Relaxed structures from a DFT study of Co on Li's site in LiTaO3 (R3c)

They can include metastable forms and reference structures, such as a clean host or a free molecule. Learned potentials proposed many of the starting structures, and made any amorphous part.

A periodic cell (CoLi15O48Ta16, charge +4, atomic moments summing to 1.9 μB), relaxed in r2SCAN with forces of up to 0.18 eV/Å left:
80
Lattice="5.1374 -8.8982 0 -5.1374 -8.8982 0 -5.1374 -2.9661 -9.201" pbc="T T T"
Li -2.628 -16.289 -9.167
Li -5.109 -11.933 -9.158
Co -0.026 -11.866 -8.86
Ta -5.145 -14.832 -8.463
Ta -7.59 -10.375 -8.525
Ta -2.656 -10.292 -8.508
Ta -5.156 -6.053 -8.496
O -4.298 -19.604 -7.649
O -1.459 -11.708 -7.606
O -4.527 -4.296 -7.616
O -4.137 -16.145 -7.507
O -6.801 -15.045 -7.526
O -1.656 -15.026 -7.528
O -4.508 -13.285 -7.522
O -6.692 -11.698 -7.5
O -4.176 -10.599 -7.487
O -7.111 -8.887 -7.488
O -1.92 -8.84 -7.519
O -4.159 -7.237 -7.478
Li -5.145 -17.785 -6.966
Li -7.677 -13.338 -6.956
Li -2.6 -13.38 -6.914
Li -5.158 -8.915 -6.748
Ta -2.602 -16.318 -6.16
Ta -5.112 -11.892 -6.151
Ta -2.57 -7.389 -6.162
Ta 0.003 -11.876 -6.022
O -3.615 -17.643 -5.21
O -3.209 -14.785 -5.188
O -6.127 -13.175 -5.166
O -0.957 -13.234 -5.161
O -3.456 -12.104 -5.211
O -5.738 -10.325 -5.241
O -0.694 -10.34 -5.2
O -3.574 -8.704 -5.213
O -6.081 -7.636 -5.229
O -0.929 -7.595 -5.182
O -3.198 -5.84 -5.213
O -3.467 -3.112 -5.176
Li -7.642 -10.312 -4.693
Li -5.119 -14.805 -4.636
Li -2.646 -10.386 -4.585
Li -5.104 -6.01 -4.596
Ta -2.563 -13.398 -3.857
Ta -5.15 -8.893 -3.886
Ta -0.071 -8.844 -3.9
Ta -2.528 -4.428 -3.871
O -1.679 -18.012 -2.957
O -4.224 -13.579 -2.902
O 0.944 -13.54 -2.884
O -1.966 -11.833 -2.881
O -4.142 -10.215 -2.929
O 0.939 -10.222 -2.877
O -1.676 -9.08 -2.873
O 0.624 -7.375 -2.887
O -4.51 -7.344 -2.942
O -1.572 -5.762 -2.878
O -1.583 -14.694 -2.838
O -1.886 -2.914 -2.844
Li -5.082 -11.877 -2.473
Li -2.592 -16.341 -2.411
Li -2.611 -7.39 -2.367
Li -0.075 -11.885 -2.223
Ta 2.43 -10.349 -1.696
Ta 0.082 -14.787 -1.63
Ta -2.584 -10.414 -1.609
Ta -0.006 -5.929 -1.63
O -0.613 -13.323 -0.611
O -3.646 -11.681 -0.625
O 1.583 -11.653 -0.588
O -0.976 -10.598 -0.598
O 1.978 -8.811 -0.631
O -0.996 -7.299 -0.617
O -3.466 -6.157 -0.619
O 1.673 -6.123 -0.625
O -0.671 -4.384 -0.615
O -0.805 -16.343 -0.509
O -3.429 -8.886 -0.548
O -0.815 -1.35 -0.499
Li -2.507 -13.304 -0.006
